Calculated properties

Ca2La3Ir2 [C2/m], (110) surface, 11.2 Å film by GGA-PBEsol → work function 2.73 eV
Zn₂Ti₃O₈ [C2/m, #12], neutral Li at an interstitial site, 26-atom supercell by r²SCAN → calculated HOMO-LUMO energy gap ΔEHL 0.000 eV
La₂FeAlO₆ (100) [I4/m, #87], 10.8 Å thick layer by r²SCAN (remark: not the ground state) → net magnetization 0.50 μ_B/atom
stishovite (SiO₂) [P4₂/mnm, #136], Se atom occupying a Si lattice site, Se doping level: 25% by r²SCAN → calculated maximum bandgap in the neighbourhood of the Fermi energy 2.343 eV, calculated HOMO-LUMO energy gap ΔEHL 2.343 eV [lab value: undoped SiO2 (P42/mnm): optical gap 8.75 eV (single crystal, 290 K, optical absorption threshold)]
LaIrSb [P31m, #157], neutral Ir-site vacancy (next to 6 La and 3 Sb), 27-atom supercell, referenced to the pure elements by SevenNet-0 (machine-learned potential) → formation energy E_f 0.33 eV
TiSnPt₂S₈ [P2/m, #10], Nb atom occupying a Pt lattice site (site 1 of 2), sublattice concentration 1/4 by rVV10 → ΔE_sub -1.30 eV
D019 Ti₃Sn (10-11), 6.9 Å thick layer by HSE06 → calculated VBM–CBM gap 0.00 eV
Hf₂FeIr₂CoGa₂ [P-4m2, #115], neutral Co-site vacancy, 32-atom supercell by PBEsol+DMFT → largest local d moment surviving at long times in the paramagnet 0.613 μB, maximum short-time (τ = 0) d-shell moment 1.713 μB
Hf₃TiZn [Cmcm, #63] by r²SCAN → formation enthalpy -0.06 eV/atom
ordered Cd₀.₂₅Hg₀.₇₅Te [Amm2, #38] by HSE06 → calculated maximum bandgap in the neighbourhood of the Fermi energy 0.216 eV, calculated HOMO-LUMO energy gap ΔEHL 0.216 eV
NiSiO₃ [C2/c, #15], neutral Ni-site vacancy (4-fold site), 40-atom supercell by SOGGA11 → total magnetization of the cell 16 μB, maximum spin magnetic moment on a single atom 1.863 μB
Ti₃MoCo₂Si₃ [Amm2, #38] by SevenNet-0 (machine-learned potential) → volume per atom 13.7 Å³ per atom
HfCoNiSi₃ [R3m, #160], neutral Co self-interstitial, 24-atom supercell, referenced to the pure elements by MS0 (remark: doubtful: it includes the strain energy of another functional's geometry) → formation energy E_f -1.10 eV
ordered Sn₀.₅Si₃.₅C [Cm, #8], neutral Si-site vacancy (site 4 of 7), 30-atom supercell, referenced to the pure elements by HSE06 (remark: doubtful: it includes the strain energy of another functional's geometry) → formation energy E_f 4.14 eV
Mo₅B₂P [I4/mcm, #140] by GGA-PBEsol → electronic DOS in a window of about ±0.4 eV centered on the Fermi energy 0.647 states/eV per atom
GaAl3Sb4 [Amm2], neutral Sb vacancy (next to 2 Al and 2 Ga), 32-atom cell by r²SCAN → mean radial displacement of the defect's first coordination shell (positive outward) -0.273 Å, greatest distance moved by any host atom 0.545 Å